DFT results

Within GGA-PBE, Pt4Zn3Ga3 [P2/m, monoclinic] (+1.6% biaxial strain in the (001) plane) is found to have a unit cell dimension a of 5.379 Å, a b-axis lattice constant of 4.325 Å, a c-axis lattice parameter of 7.277 Å, a density ρ of 11.63 g/cm3, an avg. NN distance r_NN of 2.553 Å and a shortest Pt nearest-neighbour distance of 2.519 Å.
Fe3GaO6 [R3, rhombohedral] (+1% biaxial strain in the (0001) plane) was studied in mBJ, where its largest local magnetic moment (spin contribution) equals 4.093 μ_B.
Within SCAN, palladium ditelluride (PdTe2) [Pa-3, cubic] is found to have a calculated E_gap of 0.00 eV. Experiment gives PdTe2 (P-3m1) a band gap of 0 eV (a metal, no gap).
Within WC, B1 niobium monocarbide is found to have a density of states within about 0.2 eV of the Fermi energy of 0.366 states/eV per atom, a Fermi-surface average of v_F of 8.111 10⁵ m/s, a modulus of rigidity (Hill average) of 212.6 GPa, a Young's modulus E in the Hill approximation of 522.4 GPa, a second-order elastic constant C11 of 708.4 GPa and a second-order elastic constant C12 of 126.7 GPa. In experiments on it, the shear modulus is 167 GPa (average shear modulus), the Young's modulus is 580 GPa, the C11 is 620 GPa (rock salt, single crystal) and the C12 is 200 GPa (rock salt, single crystal).
Within HSE06@PBE, GaAlSb2 [Cm] is found to have a calculated E_gap of 1.07 eV.
Within DFT-LDA, ordered Sn0.3125Ge0.6875 [Pm, monoclinic] (+1.6% biaxial strain in the (001) plane, other dimensions held) is found to have a calculated E_gap of 0.00 eV.
Within r²SCAN, HfWO5 [I4mm, tetragonal] (at 4 GPa) is found to have a unit cell dimension a of 5.272 Å, a c-axis lattice parameter of 9.381 Å, a density ρ of 5.635 g/cm3, an avg. NN distance r_NN of 1.853 Å, a shortest O nearest-neighbour distance of 1.802 Å and a maximum first-shell bond length around oxygen of 1.990 Å.
Within r²SCAN, W2MoN3 [R32] (R32 order with 58% unlike pairs) (remark: doubtful: it includes the strain energy of another functional's geometry) is found to have a relative energy taking the R32 atomic ordering with 67% unlike-species pairs as zero of -1.179 meV atom⁻¹.
Pb6S5Se [P-3m1, trigonal] (+3% biaxial strain in the (0001) plane) was studied in GGA-PBE, where its volume per atom equals 28.4 A^3/atom.
Within BLYP, FeCoPdNi [Pmmm, orthorhombic] is found to have a total magnetic moment per atom of 1.35 μB/atom. Experiment gives Fe0.25Co0.25Ni0.25Pd0.25 (alloy, Fm-3m) a saturation moment per atom of 1.458 μB (50 K, isothermal magnetization curve).
Within PBE+U, Li4VF8 [P2, monoclinic] is found to have a volume per atom of 11.9 A^3/atom.
Ga3B3N5As [Cm, monoclinic] (+0.8% uniaxial strain along [100]) was studied in GGA-PBEsol, where its volume per atom equals 11.2 A^3/atom.
IrCu5 [R-3m] was studied in r²SCAN+rVV10 (remark: doubtful: it includes the strain energy of another functional's geometry), where its formation enthalpy equals 0.41 eV atom⁻¹.
La2Y3LuO9 [Cm, monoclinic] (-1% biaxial strain in the (100) plane) was studied in GGA-PBE, where its unit cell dimension a equals 14.46 Å, its b-axis lattice constant equals 3.547 Å, its c-axis lattice parameter equals 8.714 Å, its density ρ equals 6.514 g/cm3, its avg. NN distance r_NN equals 2.279 Å and its shortest La nearest-neighbour distance equals 2.314 Å.
Within GGA-PBEsol, CdZnSe2 [R3m] is found to have a volume per atom of 25.1 A^3/atom.
KLiNb2O6 [R3] was studied in MACE-MPA-0 (machine-learned potential), where its second-order elastic constant C11 equals 89.93 GPa, its second-order elastic constant C12 equals 11.53 GPa, its second-order elastic constant C13 equals 14.86 GPa, its second-order elastic constant C33 equals 158.2 GPa and its second-order elastic constant C44 equals -83.43 GPa.
Within GGA-PBEsol, copper stannate (CuSnO3) [R32, rhombohedral] is found to have a total magnetic moment per atom of 0.20 μB/atom.
Ge2Si3C3Sn2 [R3m, rhombohedral] (+2.4% biaxial strain in the (0001) plane) was studied in r²SCAN, where its density of states within about 0.2 eV of the Fermi energy equals 0.070 states/eV per atom.
CrCdTe2 [R3m, rhombohedral] was studied in PET-OMat-S (machine-learned potential), where its modulus of rigidity (Hill average) equals 8.16 GPa, its Young's modulus E in the Hill approximation equals 22.85 GPa, its second-order elastic constant C11 equals 53.22 GPa, its second-order elastic constant C12 equals 33.24 GPa, its second-order elastic constant C13 equals 29.49 GPa and its second-order elastic constant C33 equals 50.46 GPa.
HfSi3C4 [P3m1] (at 6 GPa) was studied in mBJ, where its electron band mass equals 0.53 m0.
ordered Mg0.25Zn0.75O [P3m1, trigonal] (-0.8% biaxial strain in the (0001) plane) was studied in GLLB-SC, where its electron band mass equals 0.29 m0.
RuIrNiSi6 [I4mm, tetragonal] was studied in GGA-PBE, where its density ρ equals 6.518 g/cm3, its avg. NN distance r_NN equals 2.408 Å, its unit cell dimension a equals 3.924 Å, its c-axis lattice parameter equals 17.23 Å and its Ir-site bond length averaged over the 8 nearest neighbours equals 2.471 Å.
Within GGA-PBEsol, SnGe2Te3 [P-3m1, trigonal] (+4.5% uniaxial strain along [11-20], other dimensions held) is found to have an avg. NN distance r_NN of 2.992 Å, a shortest Ge nearest-neighbour distance of 2.967 Å and a maximum first-shell bond length around germanium of 3.040 Å.
PbFCl-type lanthanum oxyiodide [P4/nmm, tetragonal] was studied in PET-OMat-S+D3(BJ) (machine-learned potential) (remark: doubtful: it relaxed to a cell whose proportions differ from the given one's by over 8%), where its modulus of rigidity (Hill average) equals 21.06 GPa, its Young's modulus E in the Hill approximation equals 51.33 GPa, its second-order elastic constant C11 equals 103.9 GPa, its second-order elastic constant C12 equals 26.20 GPa, its second-order elastic constant C13 equals 15.77 GPa and its second-order elastic constant C33 equals 23.27 GPa.
Within r²SCAN, kesterite CZTSe [I-4, tetragonal] (-1.5% biaxial strain in the (001) plane) is found to have a unit cell dimension a of 5.614 Å, a c-axis lattice parameter of 11.60 Å, a density ρ of 5.698 g/cm3, an avg. NN distance r_NN of 2.431 Å, a shortest Sn nearest-neighbour distance of 2.577 Å and a maximum first-shell bond length around tin of 2.577 Å. Experiment gives unstrained Cu2ZnSnSe4 (tetragonal, I-4) a = 5.688 Å and a density of 5.689 g/cm³.
Within HSE03, LaAgTi2O6 [P4/mmm, tetragonal] is found to have a calculated minimum direct energy gap of 3.351 eV.
PtCd2 [Fm-3m, cubic] (on the lattice of PtGa2) was studied in GGA-PBE, where its bulk modulus B equals 215 GPa.
An atomically thin sheet of molybdenum dibromide dioxide (MoO2Br2) (+0.5% biaxial strain in its plane) was studied in HSE06@PBE, where its calculated minimum direct energy gap equals 2.805 eV.
Within vdW-DF-cx, CsCdSb [P4/nmm, tetragonal] (remark: without LO-TO splitting) is found to have a maximum zone-center phonon frequency (no LO-TO splitting) of 145 1/cm.
Within PET-MAD-S 1.6 (machine-learned potential), Zr3WMo2N6 [P3m1, trigonal] (at 20 GPa) is found to have a volume per atom of 10.5 A^3/atom.
SnGeO4 [Cmmm] (+1.8% shear strain between [001] and [010]) was studied in GGA-PBE, where its strain-induced change in total energy equals 0.788 meV atom⁻¹ and its σ_shear equals 1.240 GPa.
In2Al2N3As [Cm, monoclinic] (+2.4% uniaxial strain along [010], other dimensions held) was studied in DFT-LDA, where its strain-induced change in total energy equals 5.813 meV atom⁻¹ and its applied uniaxial stress (σ > 0 for tension) equals 5.053 GPa.